Calculated properties

With HSE06 hybrid DFT, we obtain for Ca3MoO6 [R-3] a calculated least direct gap of 4.02 eV and a calculated band gap with spin-orbit coupling of 4.01 eV.

With HSE06 hybrid DFT, we obtain for C₁₃Sb₂H₂Br₆ [P1̄] a calculated least direct gap of 0.81 eV.

Calculations on zinc-blende aluminium nitride with HSE06 hybrid DFT yield a calculated least direct gap of 5.55 eV. As measured, AlN (F-43m) has a smallest direct gap of 5.93 eV (film, spectroscopic ellipsometry).

With r2SCAN+U+rVV10, we obtain for CuCoO(AsO₄) [P1̄] a calculated least direct gap of 0.35 eV.

Calculations on NbCO4 [P21/c] with r2SCAN+rVV10 yield a calculated least direct gap of 3.14 eV.

With HSE06 hybrid DFT, we obtain for K₃MoCr₂H₁₂ [C2/m] a calculated least direct gap of 2.75 eV.

Calculations on Ga₂GeSi₂Te₃ [R3m] with rev-vdW-DF2 yield a calculated least direct gap of 0.60 eV and a calculated band gap with spin-orbit coupling of 0.00 eV.

Calculations on ordered Ta₀.₅Nb₀.₅SiN₃ [Pmm2] with r2SCAN meta-GGA yield a calculated least direct gap of 0.93 eV.

Calculations on PdTe₆O₁₃ [R3̄] with HSE06+D3 yield a calculated least direct gap of 3.37 eV, a density of 6.28 g/cm³ and an energy above competing phases of 48 meV/atom.

With SCAN, we obtain for CsKTe [P6₃] a calculated least direct gap of 2.58 eV.

With r2SCAN meta-GGA, we obtain for ordered Cd₀.₂Zn₀.₈O [I4̄] a calculated least direct gap of 0.78 eV.

Calculations on Mn2ZnAs2 [P42/nmc] with HSE06 hybrid DFT yield a calculated least direct gap of 1.50 eV.

Calculations on LaNdAcMnPO₃Te [R3̄m] with HSE06 hybrid DFT (remark: 4f levels left out) yield a calculated least direct gap of 1.51 eV.

Calculations on InRuO₄ [I4₁md] with r2SCAN meta-GGA yield a calculated least direct gap of 0.54 eV.

With r2SCANh, we obtain for NaAgAl2S4 [Pc] a calculated least direct gap of 4.00 eV, a calculated band gap with spin-orbit coupling of 3.66 eV, a density of 2.93 g/cm³ and an energy above competing phases of 11 meV/atom.

With HSE06 hybrid DFT, we obtain for CdAlSbTe [R3m] a calculated least direct gap of 1.78 eV.